First-principles data

| Formula | Space group | System | Method | Remark | Result | experiment |
|---|---|---|---|---|---|---|
| intermetallic PdNi | P-6m2 | - | PET-OMat-S (machine-learned potential) | - | minimum optical phonon frequency ω_min at the Γ point (imaginary modes negative) 112.8 1/cm | - |
| Cd6S5Te | P1 | - | LDA | doubtful: the gap is so narrow that the bands may be inverted | reciprocal of the direction-averaged inverse hole effective mass 0.190 m₀ | - |
| In2HfSiO7 | Cm | - | SevenNet-l3i5+D3(BJ) (machine-learned potential) | - | atomic volume 13.7 Å³ per atom | - |
| Al6As4SbP | Cm | - | PBE | - | average ε_∞ 9.850 | - |
| MgHf2O5 | Cmcm | (001) surface, 5.2 Å film | MACE-MPA-0 (machine-learned potential) | - | surface energy σ 1.67 J m⁻² | - |
| WMoO4 | - | Ru substituting for Mo in a sheet, 1 in 6 | PBEsol | - | ΔE_sub 4.77 eV | - |
| Ruddlesden-Popper Ba2PbO4 | I4/mmm | (001) surface, 6.7 Å film | HSE06@PBE | - | EA 2.27 eV | - |
| zirconium titanium niobium nitride (ZrTiNbN3) | Imm2 | - | PET-OMAD-S (machine-learned potential) | - | minimum optical phonon frequency ω_min at the Γ point (imaginary modes negative) 132.4 1/cm | - |
| niobium tungsten molybdenum selenide (NbW2MoSe8) | P3m1 | point defect N_Se (site 4 of 8), site fraction 1/24 | PBE+D3(BJ) | - | a-axis lattice constant 3.302 Å; c 25.38 Å; average nearest-neighbor distance at the 3-coordinate dopant site 2.012 Å; ΔV_atom/V_atom -0.873 % | - |
| Cu | - | point defect C_i^×, 27-atom host supercell, chemical potentials taken from the elemental phases | LDA | doubtful: it includes the strain energy of another functional's geometry | formation energy E_f 2.40 eV | - |
| Nb3Co8 | C2/m | - | PBE | - | heat of formation -0.09 eV/atom | - |
| hexagonal ZnS(10-10) | - | 13.3 Å thick film | LAK | doubtful: it includes the strain energy of another functional's geometry | surface energy σ 0.54 J m⁻² | - |
| MoSeS | P-3m1 | point defect v_Mo^× (next to 6 Se), 36-atom host supercell, chemical potentials taken from the elemental phases | r²SCAN+D3(BJ) | - | formation energy E_f 5.73 eV | - |
| HfSSe | C2/m | 2D sheet, 2-layer | r²SCAN+D3(BJ) | - | ionization energy 6.09 eV | - |
| ordered Zr0.5Ti0.5O2(100) | Pmn2_1 | 5.8 Å thick film | optB88-vdW | - | EA 3.62 eV | - |
| monoclinic GaAlO3 | C2/m | (100) surface, 11.8 Å film | PET-OMat-S (machine-learned potential) | - | surface energy σ 0.41 J m⁻² | - |
| Ga4AlP5 | Imm2 | (100) surface, 7.8 Å film | LDA | - | ionization energy 5.58 eV | - |
| intermetallic PtNiAl2(100) | Pmn2_1 | 4.1 Å thick film | PBE+rVV10L | - | average DOS within approximately ±0.2 eV of the Fermi level 0.530 states/eV per atom | - |
| Fe3Ni2 | Immm | - | MEAM (force field) | doubtful: it relaxed to a cell whose proportions differ from the given one's by over 8% | VRH shear modulus G 58.79 GPa; polycrystalline Young's modulus (Hill) 158.5 GPa; ν_H 0.348; aggregate compressional wave velocity V_P 5.544 km/s; polycrystalline shear wave velocity 2.679 km/s; Debye characteristic temperature from elastic data 396.6 K | Fe0.60Ni0.40 (alloy, Fm-3m): shear modulus 72 GPa (paramagnetic-state modulus) |
| barium zirconium oxide (BaZrO3) | I4/mcm | - | PBEsol | - | calculated maximum bandgap in the neighbourhood of the Fermi energy 3.092 eV; calculated E_LUMO − E_HOMO 3.092 eV | BaZrO3 (Pm-3m): band gap 5.1 eV (powder, UV-vis diffuse reflectance) |
| wurtzite GaP | P63mc | (11-20) surface, 3.8 Å film | PBE+D3(BJ) | - | ionization energy 5.78 eV | GaP (F-43m): ionisation energy 5.86 eV |
| orthorhombic FeSe2(100) | - | 7.1 Å thick film | r2SCAN | doubtful | surface energy σ 1.74 J m⁻² | - |
| rock salt PbTe(001) | Fm-3m | 9.7 Å thick film | optB88-vdW | - | EA 3.99 eV | PbTe (cubic, Fm-3m): electron affinity 4.6 eV (298 K) |
| Cu4OS | P-43m | - | PBEsol | doubtful | static k value 10.8 | - |